Computed values

formula; symmetry; system; theory; remark; result; experiment
tetragonal Zn3SeTe2; I-4m2; -; B3LYP; -; calculated band gap 2.38 eV; -
Mg3Cd3S4Se2; Cm; -; PBEsol; -; mean electron effective mass 0.26 m_e; -
L12 Ni3Fe; Pm-3m; -; PET-OMat-S (machine-learned potential); -; volume 11.0 Å³/atom; volume = 11.14 Å³/atom (diffraction)
hexagonal BaZrIr6Si4; P6/mmm; -; PBEsol; -; formation energy -0.66 eV/atom; -
In3GaTe2Se2; F222; -; r²SCAN; doubtful: the gap is so narrow that the bands may be inverted; mean electron effective mass 0.20 m_e; -
hexagonal RuWCN; P63mc; -; r²SCAN; -; "density 12.25 g/cm³; mean distance to the nearest neighbour 2.055 Å; lattice constant a 2.889 Å; lattice constant c 11.67 Å; mean distance from the W site to its 6 nearest neighbours 2.170 Å"; -
orthorhombic ordered Mg0.5Hg0.5O; Pmn21; -; SevenNet-0 (machine-learned potential); -; bulk modulus 92 GPa; -
beta-Si3N4; P63/m; at 10 GPa; PBEsol; -; lowest optical phonon at the zone centre (negative if imaginary) 165.8 cm⁻¹; -
Ta2NbSi6; C222; -0.5% biaxial strain in the (001) plane; PBE; -; volume 14.6 Å³/atom; -
trigonal ordered Hg0.5Zn0.5Te; P3m1; -1.5% (0001) biaxial strain; Stillinger-Weber (force field); -; volume 30.4 Å³/atom; -
monoclinic Cr3MnP4O16; Pm; -; r²SCAN; -; net magnetic moment 0.54 μB/atom; -
orthorhombic TiCoAl2; Pmn21; -; PET-OMat-S (machine-learned potential); -; lowest optical phonon at the zone centre (negative if imaginary) 121.6 cm⁻¹; -